CaTi2O4-type MgAl2O4, +3.6% biaxial strain in the (001) plane | PET-MAD-S 1.6 (machine-learned potential) | atomic volume: 9 A^3/atom [lab value: unstrained MgAl2O4 (Fd-3m): volume = 9.45 Å³/atom (diffraction)]
orthorhombic Co2Pt (Cmcm), -1.2% uniaxial strain along [100] | MEAM (force field) | E_strain: 1.126 meV atom⁻¹ | uniaxial normal stress (compression negative): -2.404 GPa
Mn3Cu2Zn3 (Immm) | SevenNet-l3i5 (machine-learned potential) | formation energy per atom: 0.0 eV atom⁻¹
rhombohedral Hg2Mg3SSe4 (R3m) | PET-MAD-S 1.6 (machine-learned potential) | atomic volume: 27 A^3/atom
tetragonal Sc2Ag2Cu2MgIn (P-4m2) | r²SCAN+SOC | formation energy per atom: -0.3 eV atom⁻¹
MoSe2 (P-6m2), at 0.5 GPa | revTPSS | direction-averaged hole mass m_h (harmonic mean): 1.293 m_0 | median photon energy hν for optical transitions: 3.820 eV [lab value: MoSe2 (phase not stated): hole mass = 0.75 m_e (monolayer, spin-resolved, heavier of two spin-split valence bands)]
C4H8N2S2 (C2/c), at 6 GPa | HISS | calculated bandgap: 5.1 eV
cubic VCd3 (Pm-3m), -1% uniaxial strain along [110] | BEEF-vdW (remark: not the ground state) | magnetic moment per atom: 0.8 μB per atom
tetragonal MnFeHfSi2 (I-4m2) | PBEsol+DMFT | largest lasting magnetic moment of any d shell in the paramagnetic regime: 1.993 μB | largest unscreened (instantaneous) d-shell local moment: 2.554 μB
monoclinic ZrTi2SeS5 (Cm) | r²SCAN+rVV10 | atomic volume: 21 A^3/atom
rhombohedral Cr2GaN (R3m) | hybrid DFT (HSE06) | largest local magnetic moment (spin contribution): 2.818 μB [lab value: Cr2GaN (P63/mmc): ordered moment = 1.56 μB (for Cr, 6 K, neutron powder diffraction)]
cubic ZrB12 (Fm-3m) | OFR2 | atomic volume: 8 A^3/atom [lab value: volume = 7.82 Å³/atom (293 K, diffraction)]
rhombohedral Pb4Si3 (R3m) | SCAN (remark: doubtful: it includes the strain energy of another functional's geometry) | formation energy per atom: 0.4 eV atom⁻¹
Hf2MnOs3 (R-3m) | DFT (PBEsol) | magnetic moment per atom: 0.3 μB per atom
ZnGa2S2TeSe (P1), +1.6% uniaxial strain along [001], other dimensions held | RS-DDH | calculated bandgap: 2.4 eV
tetragonal WCo2Ni (P4/mmm), +2.4% uniaxial strain along [001], other dimensions held | DFT (r2SCAN) | mean Fermi speed: 2.449 10⁵ m/s | E_strain: 8.213 meV atom⁻¹ | uniaxial normal stress (compression negative): 9.679 GPa
chalcopyrite CdGeAs2 (I-42d) | SCAN+rVV10 | atomic volume: 25 A^3/atom
RbPbBi (P63mc) | N12 | polycrystalline shear modulus in the Voigt-Reuss-Hill approximation: 8.44 GPa | modulus of elasticity (Hill average): 21.48 GPa | C11: 28.49 GPa | C12: 12.26 GPa | C13: 10.08 GPa
tetragonal Sc5Sb4S (I4/m) | SOGGA | calculated bandgap: 0.0 eV
Ba2TiMoO6 (Fm-3m) | MACE-MPA-0 (machine-learned potential) | atomic volume: 14 A^3/atom
orthorhombic Mg2MoO5 (Cmcm), at 15 GPa | hybrid DFT (HSE06) | onset of the high-absorption region (α ≥ 10/μm): 4.248 eV | reflectivity R(λ = 589 nm): 15.28 % | refractive index at a wavelength of 589 nm: 2.284 | optical extinction coefficient at a wavelength of 589 nm: 0.000 | refractive index at a wavelength of 193 nm: 1.321 | optical extinction coefficient at a wavelength of 193 nm: 1.253
trigonal TiNi2Si6 (P-3m1), -2% biaxial strain in the (0001) plane | DFT (PBEsol) | density of states within about 0.2 eV of the Fermi energy: 0.385 states/eV per atom | E_strain: 11.84 meV atom⁻¹ | average in-plane normal stress (+ tensile, − compressive): -6.745 GPa
cubic Si3As4 (P-43m) | WC | compression modulus: 66 GPa
rhombohedral ordered Mg0.375Hg0.625S (R3m), at 2 GPa | PBEsol+D3(BJ) | calculated smallest direct gap: 0.522 eV